Calculated properties

When ordered AlSe0.5S0.5 (P-6m2) (-2.25% biaxial strain parallel to (0001)) is calculated with vdW-DF, the average volume per atom is 25 Å3/atom.
We ran DFT-PBE on FeCoAl2 (Fm-3m) and found that its lattice parameter a is 5.718 angstrom, its density is 5.994 g/cm3 and its nearest-neighbor distance averaged over all atoms is 2.476 angstrom.
When GeSi7 (Pm) is calculated with DFT-r2SCAN, the VRH shear modulus G is 66.71 GPa, the isotropic Young's modulus in the Voigt–Reuss–Hill (VRH) scheme is 161.8 GPa, the VRH Poisson's ratio is 0.213, the empirical Vickers hardness estimate is 10.07 GPa and the polycrystalline P-wave velocity is 8.175 km/s.
When Zr3SnO8 (I-42m) is calculated with HSE06@PBE, the calculated E_gap is 5.4 eV.
We ran DFT-PBE on Ge2N2O (Cmc2_1) and found that its electron band mass is 0.31 m0.
When a sheet of W3S4Se2 is calculated with DFT-HSE06, the calculated E_gap is 2.4 eV.
We ran DFT-HSE06 on MgCr2S4 (Fd-3m) and found that its maximum local spin moment is 3.130 μB.
When SnSi2Ge3 (Imm2) is calculated with optB88-vdW, the average volume per atom is 25 Å3/atom.
When HfWSiGeO8 (Imm2) is calculated with SevenNet-0 (machine-learned potential), the K_0 is 230 GPa.
We ran GFN1-xTB (tight binding) on Si3Ge7 (Cm) and found that its lowest zone-center optical phonon frequency (negative if imaginary) is 61.90 cm^-1.
When half-Heusler titanium cobalt antimonide (-2.4% biaxial strain parallel to (111)) is calculated with SCAN, the calculated E_gap is 1.1 eV.
When Sr2TiNbO6 (P4/mmm) (+1.5% [100] uniaxial strain) is calculated with DFT-PBEsol, the length of lattice vector c is 7.900 angstrom, the density is 5.461 g/cm3, the nearest-neighbor distance averaged over all atoms is 2.124 angstrom, the shortest Ti nearest-neighbour distance is 1.966 angstrom, the longest Ti–X distance (X = first-shell neighbor) is 2.009 angstrom and the average Poisson strain is -0.294 %.
When CsAgO (I4/mmm) is calculated with TPSS (remark: doubtful), the hole eff. mass (directional harmonic avg.) is 2.541 m0.
When ordered Sn0.25Si0.75O2 (C2) (6 GPa) is calculated with DFT-PBEsol, the lattice parameter a is 6.552 angstrom, the b-axis lattice constant is 6.475 angstrom, the length of lattice vector c is 6.777 angstrom, the density is 3.823 g/cm3, the nearest-neighbor distance averaged over all atoms is 1.652 angstrom and the shortest Si nearest-neighbour distance is 1.614 angstrom.
When ThZn2 (P6/mmm) is calculated with PET-OMat-S (machine-learned potential), the formation energy per atom is -0.3 eV per atom.
We ran GFN1-xTB (tight binding) on Ge2C (Fd-3m) and found that its average volume per atom is 15 Å3/atom.
We ran DFT-PBEsol on lithium chloride (P6_3mc) and found that its electron band mass is 0.51 m0.
When zirconium silicate (Cmmm) is calculated with MACE-MPA-0 (machine-learned potential), the average volume per atom is 11 Å3/atom. Experiment gives ZrSiO4 (I41/amd) a volume of 10.90 Å³/atom (diffraction).
When B2NP (R3m) (+0.75% biaxial strain in the (0001) plane) is calculated with HSE06@PBE, the calculated E_gap is 1.3 eV.
When HfZrRe2Si2 (Amm2) is calculated with DFT-PBE, the formation energy per atom is -0.8 eV per atom.
We ran PBE+U on BaSr3V4O12 (P4/mmm) and found that its magnetic moment is 0.0 μB/atom.
When YCoTeO6 (P-31c) is calculated with PBE+U, the average volume per atom is 12 Å3/atom.
When BaTi2HfO6 (R32) (at 6 GPa) is calculated with DFT-PBE, the magnetic moment is 0.1 μB/atom.
We ran DFT-r2SCAN on InB4N5 (R3m) and found that its DOS near E_F (about ±0.2 eV) is 0.189 states/eV per atom.
We ran DFT-PBE on ordered K2Te0.75Se0.25 (Pm-3m) and found that its K_0 is 14 GPa.
When a sheet of GeGa2Te4 is calculated with DFT-PBEsol, the nearest-neighbor distance averaged over all atoms is 2.761 angstrom, the vertical height h between the lowest and highest atoms is 10.11 angstrom, the lattice parameter a is 4.004 angstrom and the mean bond length between the Ga site and its 6 nearest neighbours is 2.841 angstrom.
When SiO2 (P6222) (-0.75% uniaxial strain along [1-100]) is calculated with r2SCAN+D3(BJ) (remark: doubtful), the hole eff. mass (directional harmonic avg.) is 2.704 m0.
When h-boron nitride (P6_3/mmc) (+1.5% biaxial strain parallel to (0001)) is calculated with GLLB-SC, the calculated E_gap is 6.2 eV. As measured, unstrained BN (hexagonal, P63/mmc) has a band gap of 5.8 eV (298 K).
We ran GFN1-xTB (tight binding) on ordered Sn0.5Ge0.5 (P6_3mc) and found that its average volume per atom is 28 Å3/atom.
We ran DFT-PBE on BaPbTi2O6 (Pmm2) (remark: doubtful: it relaxed to a cell whose proportions differ from the given one's by over 8%) and found that its hole eff. mass (directional harmonic avg.) is 1.422 m0.
We ran SCAN on GeSi13 (R3) and found that its electron band mass is 0.26 m0.
When InCoF4 (P21/c) is calculated with PBE+U, the magnetic moment is 0.0 μB/atom.